DFT results

1. RbInS2 in C2/c: DFT-PBE calculated VBM–CBM gap 2.08 eV
2. orthorhombic perovskite strontium plumbate, with r2SCAN cell and atomic positions: B3LYP calculated VBM–CBM gap 1.73 eV [experiment: band gap = 1.76 eV (optical)]
3. layered perovskite Sr2RuO4 in I4/mmm: r²SCAN+D4 calculated VBM–CBM gap 0.00 eV
4. bismuthinite (bismuth(III) sulfide) in No. 62: HSE06, corrected for spin-orbit coupling calculated VBM–CBM gap 1.60 eV [experiment: band gap = 1.3 eV (orthorhombic)]
5. hexagonal lanthanum oxysulfide: HSEsol calculated VBM–CBM gap 3.99 eV
6. Cs3Bi2I6Cl3 in P-3m1, on the r2SCAN+rVV10 structure: G0W0 from PBE calculated VBM–CBM gap 3.25 eV [experiment: optical gap = 2.07 eV]
7. manganese germanium diphosphide in No. 122, with r2SCAN cell and atomic positions: G0W0 from HSE06 with spin-orbit coupling calculated VBM–CBM gap 2.00 eV
8. alpha-lanthanum sesquisulfide: MS2 calculated VBM–CBM gap 1.25 eV [experiment: La2S3 (phase not stated): band gap = 2.8 eV]
9. Cs2HgSn3Se8 in No. 19: r²SCANh calculated VBM–CBM gap 2.13 eV [experiment: band gap = 1.96 eV (orthorhombic)]
10. antifluorite magnesium silicide, with r2SCAN cell and atomic positions: DD-r²SCANH calculated VBM–CBM gap 0.70 eV [experiment: band gap = 0.78 eV (optical indirect gap)]
11. cadmium antimonide in No. 61: HSEsol calculated VBM–CBM gap 0.50 eV [experiment: band gap = 0.48 eV (orthorhombic)]
12. Rb2CuVS4 in Fddd, on the r2SCAN+rVV10 structure: G0W0 from HSE06 calculated VBM–CBM gap 2.67 eV
13. K2PdSe10 in No. 55: MS2 calculated VBM–CBM gap 1.18 eV
14. K2AgIn3Se6 in No. 15: HSE06+D3 calculated VBM–CBM gap 2.18 eV
15. rutile magnesium fluoride in No. 136, with r2SCAN cell and atomic positions: HISS calculated VBM–CBM gap 10.80 eV [experiment: band gap = 12.4 eV (reflectance)]
16. cesium bismuth telluride in No. 12: vdW-DF2 calculated VBM–CBM gap 0.31 eV [experiment: band gap = 0.1 eV (powder, 295 K, infrared diffuse reflectance)]
17. TaCl3 in C2/m: HSE06, corrected for spin-orbit coupling calculated VBM–CBM gap 1.44 eV
18. TaCl4 in C2/m: HSE06, corrected for spin-orbit coupling calculated VBM–CBM gap 2.26 eV
19. B1 cesium fluoride: B3LYP calculated VBM–CBM gap 7.32 eV [experiment: band gap = 9.9 eV]
20. kesterite-type CZTS, with r2SCAN cell and atomic positions: CAM-B3LYP calculated VBM–CBM gap 3.96 eV
21. La3Te4 in No. 220: HSE06+D3 calculated VBM–CBM gap 0.00 eV
22. LiNiPO4 in Pnma: BEEF-vdW calculated VBM–CBM gap 1.60 eV [experiment: optical gap = 5.1 eV (powder, main absorption edge in diffuse reflectance)]
23. CsSbSe2 in No. 14: PBE0 calculated VBM–CBM gap 2.65 eV
24. wolframite-type magnesium molybdate: HSE06+D3 calculated VBM–CBM gap 4.11 eV [experiment: MgMoO4 (C2/m): band gap = 4.97 eV (single crystal, optical absorption edge)]
25. γ-CsPbI3 in Pnma: DFT-HSE06 calculated VBM–CBM gap 2.34 eV
26. orthorhombic BaBr2 in Pnma: DFT-HSE06 calculated VBM–CBM gap 5.53 eV
27. La3LuSe6 in Pnnm, on the r2SCAN+rVV10 structure: G0W0 from r²SCAN calculated VBM–CBM gap 1.39 eV [experiment: band gap = 1.26 eV (powder, diffuse reflectance)]
28. B1 barium sulfide, using the r2SCAN-rVV10 relaxed structure: B3LYP calculated VBM–CBM gap 3.58 eV [experiment: band gap = 3.88 eV]
29. Rb2Zn3(SeO3)4 in No. 14: DFT-r2SCAN calculated VBM–CBM gap 4.60 eV
30. strontium indate in No. 62: PBE0 calculated VBM–CBM gap 4.22 eV [experiment: band gap = 3.6 eV (tunnel structure)]
31. K2Hg3Sn2S8 in No. 41, using the r2SCAN-rVV10 relaxed structure: B3LYP calculated VBM–CBM gap 2.44 eV [experiment: band gap = 2.39 eV (α, orthorhombic)]
32. FeGe(OH)6 in No. 1: vdW-DF-cx calculated VBM–CBM gap 0.14 eV